DFT results

We ran HSE06 on RbGaBiH (P3m1) and found that its calculated direct band gap is 0.325 eV and its harmonic mean of the directional hole effective masses is 0.048 m₀.
We ran PBEsol on Co1 Si2 Ta5 (P-4m2) and found that its ΔH_f is -0.29 eV atom⁻¹.
We ran PBEsol on AgCu2GaS4 (Pmn21) and found that its atomic volume is 19.0 A^3/atom.
When C2H8ZnN2O4Te2 (P21/c) (at 8 GPa) is calculated with HLE16 (remark: doubtful), the harmonic mean of the directional hole effective masses is 1.052 m₀.
We ran PBEsol on Al1 Co5 (P4/mmm) and found that its density ρ is 8.187 g/cm^3, its mean distance to the closest neighbouring atom is 2.405 Å, its a-axis length is 2.849 Å, its c is 8.039 Å and its mean bond length between the Co site and its 10 nearest neighbours is 2.462 Å.
When Hf1 Pt2 Y1 (P4/mmm) is calculated with PBEsol, the θ_D from the mean sound velocity is 210.4 K.
We ran PBEsol on Au1 F6 Ir1 (R-3) (remark: doubtful) and found that its largest local spin magnetic moment μ_spin is 0.661 Bohr magnetons.
When Co4CuNiAl2 (Cmmm) is calculated with PBEsol, the atomic volume is 11.1 A^3/atom.
When mitrofanovite Pt3Te4 (at 2 GPa) is calculated with r2SCAN, the a-axis length is 3.992 Å, the c is 35.70 Å, the density ρ is 11.08 g/cm^3, the mean distance to the closest neighbouring atom is 2.640 Å, the shortest Pt–X distance (X in the first shell) is 2.605 Å and the first-shell Pt bond distance (max.) is 2.731 Å. As measured, Pt3Te4 (R-3m) at ambient pressure has a = 3.987, c = 35.361 Å (powder X-ray diffraction).
We ran PBEsol on Co5 Pt6 (Immm) and found that its ΔH_f is 0.04 eV atom⁻¹.
We ran PET-OMat-S (machine-learned potential) on Co1 Na2 S2 (Ibam) and found that its ΔH_f is -0.74 eV atom⁻¹.
When Ir1 S4 Sn1 (P2/m) is calculated with LDA (remark: doubtful: it includes the strain energy of another functional's geometry), the ΔH_f is -0.53 eV atom⁻¹.
We ran DSH on Hg1 Mg3 Se8 Zn4 (P3m1) (-1% biaxial strain in the (0001) plane) and found that its calculated direct band gap is 1.954 eV.
We ran PBEsol on Al1 Co3 Mo2 (P4/mmm) and found that its ΔH_f is -0.21 eV atom⁻¹.
When Ca1 Fe1 O1 Te1 (P21/m) (+1% biaxial strain in the (001) plane) is calculated with HSE06, the calculated electronic band gap is 2.59 eV.
When Co1 F6 Ga1 (R-3) (at 2.5 GPa) is calculated with PET-OMat-S (machine-learned potential), the atomic volume is 11.2 A^3/atom.